Ru5NbSi4 (P4/mmm) by PET-OMat-S (machine-learned potential) (remark: without LO-TO splitting) => top optical phonon 444 cm⁻¹
InAs (Pa-3) by GAM (remark: without LO-TO splitting) => top optical phonon 187 cm⁻¹ [experimental value: InAs (F-43m): highest zone-centre phonon = 217 cm⁻¹ (at room temperature, by Raman scattering)]
WCuSe4 (P2/c) by GGA-PBEsol (remark: without LO-TO splitting) => top optical phonon 245 cm⁻¹
Cd2AgCuBa2S5 (Cm), +0.75% biaxial strain in the (001) plane by GGA-PBEsol (remark: without LO-TO splitting) => top optical phonon 299 cm⁻¹